Relaxed structures from a DFT study of Si on Zn's site in ZnS (F-43m)

They can include metastable forms and reference structures, such as a clean host or a free molecule. Learned potentials proposed many of the starting structures, and made any amorphous part.

A periodic cell (S27SiZn26, charge +1, net moment 1 μB), relaxed in HSE06:
54
Lattice="-8.0852 0 8.0852 0 8.0852 8.0852 -8.0852 8.0852 0" pbc="T T T"
Zn -2.693 2.693 0.056
Zn -0.049 2.717 2.707
Zn -5.412 2.756 2.673
Zn -8.103 5.385 2.724
Zn -5.379 8.056 2.705
Zn -2.768 0.058 2.758
S -4.044 4.052 4.042
S -6.762 6.751 4.043
S -9.444 9.451 4.056
Zn -5.326 0.059 5.318
Zn -8.03 2.692 5.392
Zn -2.681 2.745 5.403
Zn -10.769 5.39 5.401
Zn -5.393 5.411 5.372
Zn -2.692 8.032 5.394
Zn -8.099 8.104 5.401
Zn -5.39 10.765 5.397
S -6.736 4.058 6.735
S -9.432 6.737 6.738
S -6.746 9.434 6.742
S -12.114 9.451 6.726
S -4.06 6.741 6.752
S -9.417 12.169 6.754
Zn -5.377 2.719 8.035
Zn -13.444 5.384 8.069
Zn -8.085 5.413 8.084
Zn -2.736 5.381 8.086
Zn -10.769 8.105 8.072
Zn -5.409 8.101 8.093
Zn -8.089 10.79 8.082
Si -8.042 16.035 8.129
S -9.434 4.059 9.434
S -6.737 6.736 9.434
S -12.126 6.751 9.409
S -14.892 9.374 9.36
S -9.427 9.434 9.425
S -4.069 9.45 9.444
S -12.14 12.098 9.442
S -6.763 12.177 9.407
S -9.517 14.858 9.495
Zn -10.797 5.411 10.778
Zn -5.401 5.391 10.77
Zn -8.077 8.101 10.763
Zn -10.774 10.765 10.78
S -9.417 6.74 12.111
S -12.113 9.409 12.143
S -6.725 9.45 12.102
S -14.814 12.098 12.116
S -12.127 14.79 12.128
S -9.434 12.088 12.158
Zn -8.084 5.382 13.436
S -14.759 14.86 14.742
S -12.098 12.087 14.822
S -9.311 9.304 14.946

A periodic cell (S27SiZn26), relaxed in HSE06:
54
Lattice="-8.0852 0 8.0852 0 8.0852 8.0852 -8.0852 8.0852 0" pbc="T T T"
Zn -2.686 2.731 0.059
Zn -2.697 0.067 2.748
Zn -5.385 2.72 2.702
Zn -8.05 5.409 2.719
S -4.036 4.054 4.049
S -6.717 6.761 4.042
S -9.404 9.463 4.054
Zn -5.337 0.066 5.389
Zn -8.029 2.731 5.4
Zn -10.759 5.404 5.412
Zn -5.398 5.404 5.393
Zn -8.078 8.096 5.391
Zn -2.72 8.082 5.365
Zn -10.779 10.783 5.394
S -6.727 9.44 6.741
S -9.426 12.104 6.745
S -6.71 4.047 6.765
S -9.416 6.747 6.755
S -4.069 6.746 6.755
S -12.118 9.461 6.768
Si -0.787 7.277 7.3
Zn -13.452 5.41 8.121
Zn -8.076 5.394 8.095
Zn -2.74 5.353 8.082
Zn -10.78 8.096 8.094
Zn -5.404 8.098 8.097
Zn -8.082 10.775 8.088
Zn -13.54 10.725 8.169
S -14.928 9.332 9.328
S -6.724 6.734 9.446
S -9.429 9.441 9.444
S -4.043 9.44 9.442
S -12.138 12.113 9.449
S -6.738 12.136 9.433
S -9.407 4.047 9.463
S -12.13 6.761 9.454
S -9.452 14.849 9.467
Zn -13.539 8.177 10.718
Zn -16.087 10.724 10.716
Zn -10.778 5.405 10.773
Zn -8.073 8.098 10.767
Zn -10.779 10.791 10.793
Zn -13.461 13.483 10.796
S -9.415 6.747 12.101
S -12.132 9.434 12.126
S -6.73 9.439 12.129
S -14.809 12.113 12.119
S -9.416 12.129 12.142
S -12.107 14.829 12.148
Zn -8.09 5.355 13.433
Zn -13.463 10.792 13.479
S -12.113 12.13 14.842
S -14.79 14.851 14.808
S -9.386 9.434 14.872

A periodic cell (S27SiZn26, charge -1, net moment 1 μB), relaxed in HSE06 with forces of up to 0.10 eV/Å left:
54
Lattice="-8.0852 0 8.0852 0 8.0852 8.0852 -8.0852 8.0852 0" pbc="T T T"
Si -7.574 7.385 0.511
Zn -5.396 2.734 2.69
Zn -8.06 5.434 2.689
Zn -5.426 8.066 2.658
Zn -2.782 0.091 2.751
S -4.037 4.078 4.048
S -6.749 6.762 4.09
S -9.438 9.475 4.06
Zn -5.332 0.092 5.306
Zn -2.674 2.767 5.411
Zn -5.391 5.425 5.41
Zn -8.101 8.116 5.407
S -6.754 4.057 6.721
S -9.444 6.734 6.727
S -4.038 6.77 6.738
S -12.109 9.476 6.733
S -6.731 9.458 6.73
S -9.413 12.188 6.759
Zn -5.418 2.719 8.061
Zn -13.474 5.428 8.107
Zn -8.085 5.406 8.085
Zn -2.736 5.422 8.107
Zn -10.764 8.115 8.071
Zn -5.385 8.116 8.092
Zn -8.087 10.795 8.083
S -9.448 4.058 9.418
S -12.081 6.76 9.422
S -6.734 6.751 9.438
S -14.823 9.474 9.428
S -9.439 9.457 9.439
S -4.053 9.487 9.423
S -12.146 12.106 9.425
S -6.743 12.121 9.424
S -9.66 14.755 9.643
Zn -8.108 2.717 10.75
Zn -10.758 5.426 10.781
Zn -5.394 5.386 10.777
Zn -8.078 8.116 10.787
Zn -10.793 10.8 10.816
S -9.429 6.768 12.135
S -12.126 9.396 12.13
S -6.747 9.487 12.121
S -14.834 12.106 12.11
S -9.411 12.121 12.14
S -12.14 14.82 12.116
Zn -8.062 5.423 13.441
Zn -10.71 8.18 13.546
Zn -8.167 10.741 13.542
Zn -13.439 10.8 13.461
Zn -10.795 13.461 13.459
S -14.61 14.758 14.603
S -12.111 12.117 14.843
S -9.328 9.354 14.928
Zn -10.711 10.74 16.092

A periodic cell (S27SiZn26, charge -2), relaxed in HSE06 with forces of up to 0.13 eV/Å left:
54
Lattice="-8.0852 0 8.0852 0 8.0852 8.0852 -8.0852 8.0852 0" pbc="T T T"
Zn -2.611 2.61 0.065
Zn -7.834 6.244 2.032
Zn -2.814 0.025 2.809
S -4.068 4.079 4.019
S -6.713 6.82 3.991
S -9.457 9.456 4.032
Zn -0.012 5.301 5.313
Zn -5.394 0.122 5.38
Zn -2.74 2.7 5.373
Zn -5.459 5.407 5.358
Zn -8.095 8.106 5.359
Zn -5.349 10.754 5.409
Zn -8.125 2.635 5.523
Zn -2.631 8.095 5.475
S -4.098 6.746 6.7
S -9.432 6.755 6.733
S -9.438 12.064 6.678
S -6.733 4.045 6.76
S -6.744 9.431 6.754
S -12.146 9.472 6.758
Zn -2.256 5.863 7.825
Si -8.356 15.295 7.93
Zn -8.071 5.418 8.079
Zn -10.77 8.126 8.074
Zn -5.396 8.076 8.099
Zn -8.091 10.817 8.089
Zn -13.503 10.81 8.203
S -12.147 6.772 9.407
S -14.844 9.438 9.396
S -9.427 9.459 9.441
S -12.116 12.097 9.4
S -6.776 12.238 9.385
S -9.413 4.056 9.454
S -6.721 6.725 9.473
S -4.096 9.454 9.473
S -10.102 14.275 10.12
Zn -16.106 10.752 10.745
Zn -5.476 10.886 10.748
Zn -10.799 5.436 10.752
Zn -8.085 8.106 10.774
Zn -13.455 8.244 10.767
Zn -10.769 10.902 10.823
Zn -13.377 13.422 10.768
S -9.427 6.732 12.123
S -6.761 9.48 12.118
S -14.776 12.07 12.117
S -12.044 9.428 12.18
S -9.375 12.015 12.261
S -12.234 14.799 12.287
Zn -10.728 13.415 13.432
S -14.749 14.762 14.634
S -12.046 12.045 14.865
S -9.252 9.212 15.051
Zn -13.424 13.459 16.11

A periodic cell (S27SiZn26, charge -4), relaxed in HSE06:
54
Lattice="-8.0852 0 8.0852 0 8.0852 8.0852 -8.0852 8.0852 0" pbc="T T T"
Zn -1.956 0.418 1.888
Zn -5.291 2.646 2.679
S -9.337 9.457 3.921
S -3.989 4.034 4.04
S -6.703 6.725 3.965
Zn -8.047 8.087 5.286
Zn -10.717 10.696 5.308
Zn -5.394 5.424 5.353
Zn -13.535 8.077 5.522
Zn -0.6 6.022 6.355
S -6.699 4.045 6.695
S -9.385 6.738 6.689
S -4.036 6.761 6.661
S -12.064 9.43 6.728
S -6.683 9.391 6.69
S -9.467 11.927 6.778
Zn -10.664 2.761 7.946
Zn -8.016 5.422 8.061
Zn -2.587 5.54 8.107
Zn -10.744 8.068 8.074
Zn -5.305 8.087 8.085
Zn -13.483 10.711 8.086
Zn -8.02 10.711 8.085
Si -8.697 15.166 8.64
S -3.952 9.524 9.32
S -9.355 4.076 9.43
S -6.67 6.741 9.446
S -14.825 9.428 9.356
S -12.179 12.049 9.356
S -6.63 12.008 9.407
S -12.056 6.711 9.467
S -9.377 9.361 9.478
S -10.602 14.437 10.252
Zn -8.103 13.712 10.396
Zn -13.497 8.161 10.692
Zn -10.764 10.851 10.734
Zn -10.674 5.411 10.838
Zn -15.927 10.843 10.775
Zn -8.011 8.043 10.87
Zn -13.39 13.424 10.858
S -9.343 12.18 12.017
S -12.13 9.478 12.081
S -6.672 9.452 12.144
S -14.861 12.239 12.198
S -9.389 6.75 12.267
S -12.309 14.835 12.317
Zn -10.777 13.515 13.335
Zn -8.113 10.844 13.386
Zn -13.501 10.873 13.399
Zn -10.763 8.25 13.484
S -9.335 9.513 14.741
S -12.077 12.149 14.768
S -14.739 14.966 15.068
Zn -13.442 13.447 16.147

A periodic cell (S27SiZn26, charge -3, net moment 1 μB), relaxed in HSE06:
54
Lattice="-8.0852 0 8.0852 0 8.0852 8.0852 -8.0852 8.0852 0" pbc="T T T"
Zn -7.788 5.99 2.129
Zn -5.394 2.691 2.712
Zn -2.755 0.054 2.771
S -4.032 4.052 4.049
S -6.693 6.772 4.046
S -9.423 9.458 4.046
Zn -5.408 0.12 5.425
Zn -5.392 5.408 5.405
Zn -8.085 8.078 5.368
Zn -10.784 10.773 5.407
Zn -8.088 13.441 5.405
S -6.731 4.062 6.748
S -9.448 6.746 6.734
S -4.029 6.77 6.707
S -6.724 9.409 6.743
S -9.42 12.053 6.714
S -12.142 9.484 6.785
Zn -2.105 5.997 7.792
Zn -10.719 2.692 8.049
Zn -8.067 5.424 8.083
Zn -10.785 8.113 8.091
Zn -5.35 8.077 8.1
Zn -8.084 10.773 8.096
Zn -5.383 13.436 8.101
Zn -13.529 10.818 8.214
Si -8.152 15.183 8.173
S -12.146 6.759 9.439
S -14.888 9.435 9.385
S -4.031 9.459 9.441
S -12.142 12.125 9.4
S -6.699 12.053 9.432
S -9.433 4.087 9.452
S -6.717 6.746 9.466
S -9.445 9.442 9.461
S -10.096 14.301 10.102
Zn -13.525 8.208 10.746
Zn -16.116 10.779 10.735
Zn -10.78 5.447 10.795
Zn -8.076 8.114 10.8
Zn -10.8 10.921 10.812
Zn -13.38 13.447 10.781
S -12.108 9.448 12.125
S -14.814 12.117 12.122
S -9.423 6.759 12.163
S -6.77 9.485 12.158
S -9.382 12.12 12.154
S -12.233 14.866 12.253
Zn -10.761 13.445 13.393
Zn -10.729 8.209 13.542
Zn -13.457 10.782 13.472
Zn -8.197 10.817 13.545
S -14.672 14.739 14.692
S -12.1 12.115 14.829
S -9.367 9.434 14.909

A periodic cell (S27SiZn26, charge +2), relaxed in DD-RSH-CAM with forces of up to 0.16 eV/Å left:
54
Lattice="-8.0852 0 8.0852 0 8.0852 8.0852 -8.0852 8.0852 0" pbc="T T T"
Zn -2.73 2.734 0.065
Zn -5.363 5.368 0.062
Zn -2.725 0.07 2.727
Zn -5.389 2.699 2.696
Zn -0.062 2.732 2.728
Zn -8.022 5.365 2.725
Zn -2.702 5.386 2.702
Zn -5.363 8.031 2.721
S -4.045 4.033 4.045
S -6.74 6.745 4.054
S -9.418 9.422 4.058
Zn -5.354 0.069 5.356
Zn -8.025 2.732 5.356
Zn -2.695 2.7 5.388
Zn -10.773 5.406 5.397
Zn -5.386 5.388 5.386
Zn -0.063 5.367 5.364
Zn -2.722 8.029 5.362
Zn -8.083 8.084 5.419
Zn -5.399 10.78 5.399
S -6.743 4.049 6.745
S -9.436 6.732 6.738
S -4.054 6.746 6.743
S -12.115 9.425 6.749
S -6.733 9.434 6.732
S -9.421 12.111 6.749
Zn -5.354 2.733 8.024
Zn -2.721 5.367 8.02
Zn -8.082 5.42 8.084
Zn -10.754 8.087 8.087
Zn -5.42 8.086 8.084
Zn -8.083 10.752 8.087
Si -8.088 16.159 8.087
S -14.935 9.316 9.317
S -9.325 14.924 9.329
S -9.423 4.055 9.425
S -12.115 6.743 9.429
S -6.735 6.732 9.438
S -9.438 9.434 9.437
S -4.055 9.421 9.422
S -12.121 12.132 9.434
S -6.745 12.115 9.425
Zn -5.397 5.403 10.772
Zn -8.086 8.089 10.752
Zn -10.773 10.777 10.771
S -9.426 6.745 12.115
S -12.128 9.433 12.13
S -6.746 9.424 12.118
S -14.823 12.131 12.131
S -9.436 12.13 12.126
S -12.125 14.822 12.125
S -12.128 12.131 14.822
S -9.318 9.32 14.937
S -14.929 14.93 14.933

A periodic cell (S27SiZn26, charge +1, net moment 1 μB), relaxed in DD-RSH-CAM:
54
Lattice="-8.0852 0 8.0852 0 8.0852 8.0852 -8.0852 8.0852 0" pbc="T T T"
Zn -2.684 2.68 0.051
Zn -0.049 2.711 2.707
Zn -5.41 2.76 2.676
Zn -8.109 5.393 2.717
Zn -5.389 8.057 2.695
Zn -2.784 0.069 2.769
S -4.047 4.072 4.037
S -6.759 6.749 4.04
S -9.444 9.45 4.065
Zn -5.315 0.071 5.303
Zn -8.034 2.679 5.401
Zn -2.687 2.753 5.397
Zn -10.769 5.38 5.401
Zn -5.401 5.408 5.382
Zn -2.68 8.036 5.406
Zn -8.094 8.101 5.403
Zn -5.384 10.762 5.396
S -6.749 4.054 6.745
S -9.438 6.741 6.732
S -4.058 6.742 6.75
S -6.747 9.442 6.742
S -12.103 9.451 6.727
S -9.421 12.174 6.75
Zn -5.378 2.712 8.034
Zn -13.452 5.393 8.062
Zn -8.088 5.423 8.083
Zn -2.738 5.383 8.091
Zn -10.766 8.101 8.077
Zn -5.412 8.098 8.088
Zn -8.089 10.797 8.081
Si -8.027 15.998 8.143
S -14.915 9.367 9.338
S -9.425 4.054 9.422
S -12.129 6.749 9.412
S -6.734 6.736 9.436
S -9.428 9.443 9.424
S -4.078 9.452 9.437
S -12.141 12.094 9.445
S -6.76 12.182 9.41
S -9.526 14.887 9.493
Zn -10.787 5.408 10.77
Zn -5.399 5.387 10.772
Zn -8.082 8.098 10.758
Zn -10.775 10.762 10.786
S -9.419 6.743 12.114
S -12.114 9.398 12.142
S -6.734 9.452 12.093
S -14.81 12.094 12.116
S -12.125 14.781 12.131
S -9.427 12.086 12.156
Zn -8.079 5.383 13.435
S -14.761 14.889 14.732
S -12.099 12.086 14.829
S -9.275 9.272 14.981

A periodic cell (S27SiZn26), relaxed in DD-RSH-CAM:
54
Lattice="-8.0852 0 8.0852 0 8.0852 8.0852 -8.0852 8.0852 0" pbc="T T T"
Zn -2.686 2.724 0.064
Zn -2.693 0.067 2.742
Zn -5.385 2.728 2.701
Zn -8.048 5.408 2.718
S -6.719 6.762 4.046
S -4.035 4.056 4.052
S -9.406 9.461 4.059
Zn -0.009 5.353 5.346
Zn -5.345 0.067 5.394
Zn -8.024 2.723 5.401
Zn -10.759 5.404 5.412
Zn -5.397 5.404 5.393
Zn -8.078 8.096 5.395
Zn -2.72 8.077 5.366
Zn -10.776 10.787 5.395
S -6.727 9.442 6.742
S -9.423 12.104 6.749
S -6.713 4.052 6.763
S -9.417 6.748 6.754
S -4.072 6.748 6.756
S -12.111 9.461 6.765
Si -0.785 7.282 7.302
Zn -13.452 5.409 8.124
Zn -8.076 5.397 8.096
Zn -2.74 5.352 8.078
Zn -10.776 8.096 8.093
Zn -5.405 8.097 8.096
Zn -8.084 10.77 8.088
Zn -13.542 10.719 8.161
S -14.934 9.328 9.323
S -6.724 6.738 9.447
S -9.429 9.442 9.445
S -4.05 9.44 9.446
S -6.743 12.137 9.428
S -9.436 14.857 9.447
S -9.408 4.052 9.46
S -12.124 6.762 9.453
S -12.145 12.108 9.452
Zn -13.541 8.17 10.716
Zn -16.094 10.72 10.716
Zn -10.778 5.404 10.775
Zn -8.074 8.097 10.765
Zn -10.776 10.791 10.795
Zn -13.458 13.487 10.799
S -9.416 6.749 12.097
S -12.134 9.436 12.122
S -6.725 9.44 12.121
S -14.805 12.11 12.113
S -9.414 12.129 12.145
S -12.106 14.837 12.151
Zn -13.461 10.792 13.481
S -12.111 12.131 14.843
S -14.81 14.857 14.822
S -9.377 9.423 14.882

A periodic cell (S27SiZn26, charge -1, net moment 1 μB), relaxed in DD-RSH-CAM:
54
Lattice="-8.0852 0 8.0852 0 8.0852 8.0852 -8.0852 8.0852 0" pbc="T T T"
Si -7.576 7.373 0.509
Zn -5.396 2.738 2.691
Zn -8.063 5.429 2.692
Zn -5.427 8.069 2.658
Zn -2.788 0.098 2.755
S -4.039 4.082 4.045
S -6.744 6.758 4.084
S -9.445 9.477 4.067
Zn -5.33 0.099 5.301
Zn -2.671 2.779 5.413
Zn -5.388 5.425 5.41
Zn -8.097 8.113 5.399
S -6.751 4.06 6.721
S -9.441 6.75 6.73
S -4.034 6.769 6.739
S -12.101 9.479 6.726
S -6.742 9.451 6.74
S -9.409 12.204 6.763
Zn -5.421 2.709 8.057
Zn -13.471 5.423 8.105
Zn -8.089 5.406 8.081
Zn -2.738 5.421 8.117
Zn -10.771 8.112 8.075
Zn -5.382 8.113 8.092
Zn -8.087 10.801 8.084
S -9.447 4.06 9.42
S -12.086 6.757 9.427
S -6.742 6.756 9.428
S -9.43 9.45 9.43
S -14.844 9.454 9.407
S -4.055 9.493 9.42
S -12.16 12.102 9.431
S -6.742 12.125 9.426
S -9.653 14.773 9.642
Zn -8.111 2.707 10.748
Zn -10.758 5.425 10.783
Zn -5.399 5.397 10.773
Zn -8.077 8.113 10.789
Zn -10.788 10.794 10.804
S -9.429 6.769 12.139
S -12.124 9.409 12.129
S -6.751 9.493 12.117
S -14.826 12.102 12.099
S -9.419 12.113 12.147
S -12.14 14.818 12.118
Zn -8.052 5.422 13.438
Zn -10.707 8.179 13.549
Zn -13.451 10.793 13.466
Zn -10.79 13.468 13.463
Zn -8.167 10.735 13.552
S -14.611 14.774 14.61
S -12.105 12.111 14.833
S -9.307 9.329 14.95
Zn -10.703 10.734 16.091

A periodic cell (S27SiZn26, charge -2), relaxed in DD-RSH-CAM:
54
Lattice="-8.0852 0 8.0852 0 8.0852 8.0852 -8.0852 8.0852 0" pbc="T T T"
Zn -2.614 2.612 0.071
Zn -7.835 6.259 2.034
Zn -2.831 0.045 2.823
S -4.072 4.068 4.011
S -6.709 6.831 3.995
S -9.45 9.472 4.024
Zn -0.017 5.3 5.313
Zn -5.464 5.403 5.347
Zn -5.416 0.126 5.393
Zn -2.742 2.697 5.369
Zn -8.095 8.114 5.356
Zn -8.125 2.623 5.533
Zn -2.628 8.077 5.49
S -4.112 6.738 6.702
S -9.421 6.753 6.73
S -6.735 9.436 6.745
S -9.437 12.057 6.68
S -6.73 4.044 6.755
S -12.15 9.476 6.758
Zn -2.32 5.792 7.882
Si -8.395 15.27 7.92
Zn -8.069 5.412 8.081
Zn -10.768 8.126 8.064
Zn -5.398 8.077 8.097
Zn -8.09 10.804 8.085
Zn -13.503 10.808 8.199
S -12.144 6.78 9.399
S -14.844 9.42 9.387
S -9.426 9.448 9.442
S -12.087 12.11 9.368
S -6.795 12.251 9.376
S -9.415 4.059 9.458
S -6.712 6.718 9.471
S -4.106 9.466 9.474
S -10.105 14.284 10.162
Zn -10.809 5.434 10.749
Zn -16.09 10.755 10.738
Zn -5.497 10.898 10.738
Zn -8.08 8.097 10.775
Zn -13.441 8.249 10.771
Zn -10.742 10.913 10.816
Zn -13.353 13.427 10.762
S -9.432 6.732 12.117
S -6.769 9.487 12.115
S -14.76 12.076 12.113
S -12.015 9.432 12.174
S -9.342 12.027 12.253
S -12.243 14.805 12.304
Zn -10.713 13.421 13.42
Zn -13.413 10.758 13.489
S -14.772 14.769 14.64
S -12.036 12.058 14.867
S -9.25 9.196 15.072
Zn -13.431 13.47 16.1

A periodic cell (S27SiZn26, charge -3, net moment 1 μB), relaxed in DD-RSH-CAM with forces of up to 0.14 eV/Å left:
54
Lattice="-8.0852 0 8.0852 0 8.0852 8.0852 -8.0852 8.0852 0" pbc="T T T"
Zn -7.803 5.951 2.156
Zn -5.389 2.688 2.714
Zn -2.761 0.064 2.777
S -4.033 4.052 4.05
S -6.69 6.775 4.049
S -9.415 9.462 4.046
Zn -5.413 0.138 5.429
Zn -5.391 5.406 5.404
Zn -8.085 8.076 5.372
Zn -10.785 10.77 5.402
Zn -8.087 13.444 5.415
S -6.73 4.065 6.746
S -9.453 6.747 6.735
S -4.033 6.773 6.704
S -6.725 9.412 6.743
S -9.421 12.043 6.713
S -12.139 9.49 6.787
Zn -2.132 5.958 7.807
Zn -10.711 2.693 8.048
Zn -8.066 5.425 8.083
Zn -10.791 8.109 8.092
Zn -5.353 8.074 8.101
Zn -8.088 10.766 8.101
Zn -5.392 13.439 8.101
Zn -13.535 10.811 8.211
Si -8.15 15.162 8.171
S -12.152 6.759 9.44
S -14.908 9.419 9.365
S -4.032 9.463 9.433
S -6.698 12.044 9.432
S -12.134 12.136 9.373
S -9.436 4.097 9.454
S -6.718 6.748 9.47
S -9.446 9.434 9.464
S -10.107 14.302 10.111
Zn -13.528 8.212 10.741
Zn -16.114 10.78 10.727
Zn -10.784 5.452 10.798
Zn -8.077 8.108 10.807
Zn -10.787 10.934 10.797
Zn -13.367 13.453 10.774
S -12.1 9.463 12.117
S -14.809 12.124 12.115
S -9.353 12.13 12.144
S -9.425 6.758 12.169
S -6.772 9.492 12.155
S -12.239 14.879 12.259
Zn -10.753 13.45 13.379
Zn -10.724 8.213 13.546
Zn -13.458 10.786 13.473
Zn -8.194 10.809 13.552
S -14.673 14.755 14.695
S -12.092 12.122 14.824
S -9.347 9.418 14.929

A periodic cell (S27SiZn26, charge -4), relaxed in DD-RSH-CAM:
54
Lattice="-8.0852 0 8.0852 0 8.0852 8.0852 -8.0852 8.0852 0" pbc="T T T"
Zn -1.883 0.407 1.838
Zn -5.27 2.625 2.67
S -9.331 9.454 3.908
S -3.993 4.033 4.036
S -6.715 6.71 3.959
Zn -8.041 8.09 5.28
Zn -10.732 10.67 5.287
Zn -5.392 5.423 5.35
Zn -13.561 8.103 5.539
Zn -0.552 5.929 6.271
S -6.703 4.052 6.695
S -4.017 6.743 6.662
S -9.387 6.751 6.685
S -12.079 9.444 6.74
S -6.67 9.382 6.692
S -9.477 11.887 6.768
Zn -10.668 2.777 7.933
Zn -8.018 5.433 8.059
Zn -10.754 8.071 8.071
Zn -5.28 8.08 8.086
Zn -13.497 10.727 8.095
Zn -8.014 10.695 8.086
Zn -10.649 13.596 8.117
Si -8.656 15.097 8.598
S -3.918 9.512 9.316
S -9.361 4.093 9.429
S -6.667 6.747 9.445
S -14.85 9.45 9.367
S -6.625 11.99 9.41
S -12.181 12.058 9.368
S -12.074 6.724 9.467
S -9.381 9.355 9.482
S -10.6 14.446 10.273
Zn -8.144 13.665 10.424
Zn -13.522 8.168 10.694
Zn -10.771 10.842 10.738
Zn -10.689 5.417 10.831
Zn -15.932 10.88 10.798
Zn -8.011 8.04 10.869
Zn -13.377 13.45 10.868
S -9.341 12.173 12.019
S -12.144 9.481 12.094
S -6.678 9.464 12.137
S -14.874 12.286 12.233
S -9.402 6.754 12.258
S -12.315 14.887 12.325
Zn -10.771 13.543 13.309
Zn -8.112 10.84 13.398
Zn -13.508 10.887 13.411
Zn -10.759 8.252 13.505
S -9.321 9.504 14.764
S -12.075 12.178 14.761
S -14.768 14.984 15.088
Zn -13.456 13.451 16.16

A periodic cell (S27SiZn26, charge +1, net moment 1 μB), relaxed in HSE06:
54
Lattice="-8.0852 0 8.0852 0 8.0852 8.0852 -8.0852 8.0852 0" pbc="T T T"
Zn -2.708 2.711 0.053
Zn -0.059 2.695 2.695
Zn -5.4 2.756 2.687
Zn -8.096 5.385 2.732
Zn -5.396 8.032 2.689
Zn -2.773 0.068 2.779
S -4.036 4.066 4.049
S -6.755 6.741 4.055
S -9.44 9.449 4.074
Zn -5.305 0.067 5.313
Zn -8.033 2.71 5.377
Zn -2.676 2.757 5.409
Zn -10.772 5.388 5.398
Zn -5.385 5.41 5.394
Zn -2.704 8.048 5.381
Zn -8.091 8.1 5.41
Zn -5.397 10.764 5.386
S -6.743 4.054 6.742
S -9.435 6.735 6.736
S -12.096 9.45 6.731
S -6.742 9.44 6.747
S -4.048 6.747 6.758
S -9.41 12.178 6.76
Zn -5.391 2.695 8.026
Zn -13.437 5.384 8.075
Zn -8.085 5.419 8.086
Zn -2.732 5.385 8.099
Zn -10.76 8.1 8.08
Zn -5.404 8.103 8.096
Zn -8.082 10.797 8.089
Si -8.108 16.017 8.062
S -14.939 9.316 9.315
S -9.428 4.055 9.429
S -12.115 6.741 9.416
S -6.734 6.738 9.436
S -9.423 9.44 9.429
S -4.066 9.452 9.447
S -12.155 12.088 9.433
S -6.75 12.176 9.42
S -9.521 14.868 9.524
Zn -10.776 5.41 10.786
Zn -5.402 5.385 10.768
Zn -8.074 8.103 10.767
Zn -10.785 10.764 10.773
S -9.412 6.747 12.124
S -12.138 9.403 12.118
S -6.723 9.451 12.106
S -14.823 12.088 12.1
S -9.441 12.091 12.144
S -12.129 14.785 12.126
Zn -8.07 5.385 13.44
S -14.729 14.866 14.735
S -12.111 12.091 14.814
S -9.346 9.353 14.912

A periodic cell (S27SiZn26, charge -1, atomic moments summing to 0.5 μB), relaxed in r2SCAN:
54
Lattice="-8.0852 0 8.0852 0 8.0852 8.0852 -8.0852 8.0852 0" pbc="T T T"
Si -7.56 7.366 0.525
Zn -5.394 2.734 2.691
Zn -8.06 5.433 2.694
Zn -5.424 8.061 2.66
Zn -2.79 0.085 2.756
S -4.039 4.08 4.046
S -6.742 6.755 4.093
S -9.448 9.476 4.061
Zn -5.328 0.086 5.299
Zn -2.671 2.783 5.412
Zn -5.385 5.427 5.413
Zn -8.097 8.115 5.397
S -6.749 4.063 6.723
S -9.444 6.746 6.727
S -4.041 6.772 6.746
S -12.107 9.478 6.723
S -6.737 9.453 6.732
S -9.407 12.204 6.765
Zn -5.414 2.724 8.058
Zn -13.469 5.424 8.109
Zn -8.089 5.409 8.081
Zn -2.75 5.42 8.118
Zn -10.773 8.114 8.075
Zn -5.389 8.116 8.096
Zn -8.085 10.795 8.084
S -9.445 4.064 9.422
S -6.736 6.747 9.436
S -12.077 6.752 9.429
S -14.817 9.479 9.435
S -9.438 9.453 9.433
S -4.055 9.48 9.429
S -12.151 12.096 9.438
S -6.74 12.115 9.429
S -9.672 14.75 9.653
Zn -8.112 2.722 10.755
Zn -10.754 5.427 10.788
Zn -5.394 5.39 10.777
Zn -8.075 8.117 10.783
Zn -10.788 10.792 10.813
S -9.422 6.771 12.132
S -12.131 9.403 12.124
S -6.741 9.48 12.118
S -14.819 12.096 12.106
S -9.422 12.118 12.143
S -12.141 14.816 12.117
Zn -8.05 5.422 13.426
Zn -10.724 8.175 13.532
Zn -13.442 10.79 13.466
Zn -8.159 10.754 13.534
Zn -10.792 13.469 13.461
S -14.598 14.751 14.593
S -12.108 12.115 14.83
S -9.358 9.381 14.899
Zn -10.721 10.753 16.099

A periodic cell (S27SiZn26, charge +1, net moment 1 μB), relaxed in DD-RSH-CAM:
54
Lattice="-8.0852 0 8.0852 0 8.0852 8.0852 -8.0852 8.0852 0" pbc="T T T"
Zn -2.701 2.708 0.05
Zn -0.058 2.678 2.681
Zn -5.406 2.759 2.681
Zn -8.099 5.389 2.734
Zn -5.4 8.019 2.685
Zn -2.771 0.071 2.784
S -4.037 4.06 4.048
S -6.757 6.739 4.064
S -9.444 9.458 4.079
Zn -5.3 0.07 5.315
Zn -8.037 2.706 5.385
Zn -2.667 2.772 5.419
Zn -10.77 5.385 5.4
Zn -5.375 5.412 5.396
Zn -2.711 8.049 5.375
Zn -8.095 8.102 5.411
Zn -5.398 10.762 5.385
S -6.738 4.058 6.737
S -9.433 6.734 6.736
S -6.742 9.439 6.749
S -12.091 9.457 6.727
S -4.045 6.753 6.767
S -9.399 12.195 6.771
Zn -5.405 2.678 8.026
Si -8.13 16.004 8.04
Zn -13.434 5.388 8.072
Zn -8.085 5.412 8.086
Zn -2.732 5.387 8.112
Zn -10.758 8.102 8.076
Zn -5.403 8.107 8.102
Zn -8.08 10.797 8.09
S -14.959 9.273 9.295
S -9.433 4.057 9.434
S -12.106 6.739 9.414
S -6.737 6.737 9.433
S -9.421 9.439 9.429
S -4.06 9.458 9.449
S -12.166 12.079 9.432
S -6.755 12.187 9.416
S -9.508 14.888 9.518
Zn -10.773 5.412 10.797
Zn -5.403 5.384 10.767
Zn -8.068 8.106 10.768
Zn -10.785 10.762 10.772
S -9.403 6.753 12.128
S -12.148 9.405 12.108
S -6.722 9.457 12.111
S -14.823 12.079 12.09
S -9.44 12.09 12.143
S -12.127 14.782 12.128
Zn -8.056 5.388 13.441
S -14.735 14.886 14.749
S -12.111 12.09 14.815
S -9.35 9.342 14.908
